DFT results

At the r²SCAN level, tetragonal V5MnFe4 in P4/mmm (remark: doubtful) shows a net spin moment of 0.34 Bohr magnetons per atom. At the LDA level, hexagonal MoTe2 in P-6m2 shows a hole eff. mass (directional harmonic avg.) of 2.099 m₀. At the PBEsol level, enargite-type Cu3SbS4 shows a DOS within ~0.4 eV of E_F of 0.334 states/eV per atom. At the HSE06 level, a two-dimensional (2D) nanosheet of monoclinic CrPS3Te in C2/m (number of layers: 1) shows a hole eff. mass (directional harmonic avg.) of 1.165 m₀ and a maximum site-projected spin moment of 2.994 Bohr magnetons. At the r²SCAN level, the orthorhombic ScGe3 (001) surface in Cmcm (5.7 Å thick) shows a WF of 4.31 eV. According to PBEsol, substitutional Ir in cubic Fe in Fm-3m (1-in-27 replacement) (remark: doubtful) has a unit cell dimension a of 3.452 Å, a mean distance between the dopant and its 12 nearest neighbours of 2.474 Å and a relative change in mean atomic volume of 4.189 %. At the r2SCAN+D4 level, orthorhombic Sr8BiSb3O2 in Amm2 (remark: doubtful: it includes the strain energy of another functional's geometry) shows an alloy formation enthalpy from the I4/mmm parent compounds Sr4Bi2O and Sr4Sb2O of -0.482 meV/atom. At the r²SCAN level, Ga-site Ge (next to 4 As) in orthorhombic In2Ga2As3Sb in Pmm2 (1-in-8 replacement) shows a unit cell dimension a of 4.278 Å, a b of 8.484 Å, a lattice parameter c of 6.022 Å and a relative change in mean atomic volume of 1.076 %. At the r2SCAN+D4 level, the (100) face of ferruccite (NaBF4) (10.2 Å thick) shows a calculated E_g^dir of 9.036 eV. According to HSE06, Al substituting for Li in Li2O in Fm-3m (1 in 32) (remark: doubtful: it includes the strain energy of another functional's geometry) has a substitutional energy of 5.74 eV. According to EV93, the monoclinic ZrS2 (100) surface in P21/m (19.2 Å thick) has a valence band maximum below the vacuum level of 5.73 eV. Measurements on ZrS2 (P-3m1) find an ionisation energy of 6.9 eV (single crystal, (001) face, photoemission threshold). According to optB86b-vdW, a neutral C interstitial in TiNb2WAl12 in Cmm2 (48-atom cell) has a DOS within ~0.4 eV of E_F of 0.235 states/eV per atom. According to PBEsol, the trigonal TiV3C2P2 (11-20) surface in P3m1 (6.1 Å thick) has a surface energy per unit area of 2.84 J/m². At the r²SCAN level, Pt-site Pd in tetragonal CoPt2 in I4/mmm (1-in-18 replacement) shows a DOS within ~0.4 eV of E_F of 0.757 states/eV per atom, a spin polarization ratio near the Fermi energy of -48.40 %, a M_tot per cell of 24.95 Bohr magnetons and a maximum site-projected spin moment of 2.249 Bohr magnetons. According to HSE06, W-site Mn in scheelite CaWO4 (Mn doping level: 25%) has a unit cell dimension a of 5.212 Å, a lattice parameter c of 11.52 Å, a mean distance between the dopant and its 4 nearest neighbours of 1.632 Å and a relative change in mean atomic volume of -0.931 %. At the MACE-MPA-0 (machine-learned potential) level, monoclinic Y2Nb2C3 in C2/m shows a bulk modulus B_0 of 123 GPa.